Simulation summary

Task: estimate the LDA result for SiO2 in P6222 (+1% biaxial strain in the (11-20) plane).
Answer: V/N 13.6 Å3/atom
In the lab, unstrained SiO2 (P6222) shows a volume of 13.23 Å³/atom (diffraction).